DFT results

1. Ag3PS4 (space group No. 31), biaxially strained by +1.5% in the (001) plane: hybrid DFT (HSE06) a-axis length 7.868 Å, lattice parameter b 6.985 Å, lattice parameter c 6.510 Å, crystallographic density Dx 4.482 g/cm³, average distance from each atom to its closest neighbor 2.246 Å, shortest P–neighbor distance in the first coordination shell 2.050 Å [experiment: Ag3PS4 (Pmn21): a = 7.638, b = 6.853, c = 6.498 Å (single crystal, 296 K, single-crystal XRD, on the paper's own axes)]
2. Al2PSb (space group R3m): PET-OMAD-S+D3(BJ) (machine-learned potential) mean atomic volume 24 Å3/atom
3. Mn2SnSe4 (space group Cmmm), on the lattice of Mn2SnS4: DFT (r2SCAN) average distance from each atom to its closest neighbor 2.610 Å, Se-site bond distance averaged over the first neighbor shell 2.622 Å
4. Cs2Hg3S8Ti2 (space group No. 2): hybrid DFT (HSE06) theoretical lowest direct bandgap 3.071 eV
5. AgCdGeNaSe4 (space group No. 82), uniaxial strain ∥ [100]: +0.5%: DFT-PBEsol mean atomic volume 27 Å3/atom
6. Co3Zn (space group No. 123): hybrid DFT (HSE06) theoretical VBM–CBM gap 0.0 eV
7. AgLuPd2 (space group No. 123): DFT-PBEsol elastic-constant Debye temperature TD 271.1 K
8. ZrRhPdAu (space group Pmmm), +1.6% uniaxial strain along [010]: DFT (r2SCAN) a-axis length 3.803 Å, lattice parameter b 4.084 Å, lattice parameter c 4.215 Å, crystallographic density Dx 12.62 g/cm³, average distance from each atom to its closest neighbor 2.790 Å, shortest Zr–neighbor distance in the first coordination shell 2.790 Å